First-principles data

With PBEsol, we obtain for ScInGa2O6 (Cm) (+1% biaxial strain in the (001) plane) a cell length a of 12.91 Å, a length of lattice vector b of 3.250 Å, a unit-cell edge length c of 6.007 Å, a ρ of 5.379 g/cm3, a mean nearest-neighbour (NN) spacing of 1.929 Å and a minimum distance from O to its nearest neighbors of 1.866 Å. Calculations on hcp La (P63/mmc) (+1.6% biaxial strain in the (0001) plane) with PBEsol yield a cell length a of 3.725 Å, a unit-cell edge length c of 5.868 Å, a ρ of 6.542 g/cm3, a mean nearest-neighbour (NN) spacing of 3.638 Å, a minimum distance from La to its nearest neighbors of 3.638 Å and a longest La–neighbour distance in the first coordination sphere of 3.725 Å. As measured, unstrained La (phase not stated) has a density of 6.15 g/cm³ (293 K, one allotrope, not named). With PBE, we obtain for GaAlO3 (Cm) (+4.5% uniaxial strain along [100]) a cell length a of 12.73 Å, a length of lattice vector b of 2.975 Å, a unit-cell edge length c of 5.721 Å, a ρ of 4.568 g/cm3, a mean nearest-neighbour (NN) spacing of 1.848 Å and a minimum distance from Al to its nearest neighbors of 1.789 Å. With PBE, we obtain for tetragonal dinickel boride (I4/mcm) a cell length a of 4.975 Å, a unit-cell edge length c of 4.264 Å, a ρ of 8.069 g/cm3, a mean nearest-neighbour (NN) spacing of 2.133 Å, a minimum distance from B to its nearest neighbors of 2.132 Å and a longest B–neighbour distance in the first coordination sphere of 2.133 Å. When Ni2B (I4/mcm) is measured, a = 4.991, c = 4.247 Å (XRD) and the density is 8.05 g/cm³ (tetragonal, theoretical density from lattice).